Simulation summary

* Al₂₀Ga₆Na₂NiO₄₁ (#12): HSE06 hybrid DFT formation energy per atom -2.78 eV/atom
* X2 phase O₅SiY₂: r2SCAN meta-GGA volume per atom 13.4 Å3/atom; vs lab value: volume 13.83 Å³/atom (diffraction)
* Pd8Zr33N30 (I4/mmm): r2SCAN meta-GGA ρ_calc 7.83 g/cc, E_compound − E_competing phases 57 meV per atom, cohesive energy per atom 6.85 eV/atom, density of states at the Fermi level 0.35 per eV per atom
* Os₂Ga₅Si (osmium gallium silicide) (#12): revTPSS formation energy per atom -0.21 eV/atom
* Al₃Gd₃O₁₂Sc₂ garnet: r2SCAN+rVV10 (remark: the magnetic order is undecided) largest atomic magnetic moment 6.88 μ_B, J_s 0.00 T, ferromagnetic stabilization energy relative to the lowest competing magnetic order -1 meV per magnetic atom; vs lab value: ordered moment 6.77 μB (powder, for Gd, field-saturated magnetisation per Gd at 2 K)
* GeMgP₂ (#92): r2SCAN meta-GGA total magnetic moment per atom 0.00 μB per atom
* Cu₂V₂O₇ (copper vanadium oxide) (#5): r2SCAN+U+rVV10 ρ_calc 4.03 g/cc, E_compound − E_competing phases 41 meV per atom; vs lab value: Cu2V2O7 (β (ziesite), C2/c): density 3.869 g/cm³ (calculated from X-ray cell)
* O₄SSn (#62): r2SCAN meta-GGA B_0 17 GPa
* Sr3Cd2As2Se2 (R-3m): r2SCAN+rVV10 volume per atom 27.7 Å3/atom
* Ca₂InNb₃O₁₀ (calcium indium niobium oxide) (#11): r2SCAN meta-GGA volume per atom 14.1 Å3/atom
* Ca₂V₂O₇ (calcium vanadium oxide) (#92): r2SCAN meta-GGA formation energy per atom -3.01 eV/atom; vs lab value: Ca2V2O7 (P-1): formation enthalpy -3083 kJ/mol (298 K, Kubaschewski's thermochemical tables)
* Pd₂USe₄ (palladium uranium selenide) (#88), neutral Se vacancy, Se-rich growth conditions: r2SCAN meta-GGA ΔE_f 2.47 eV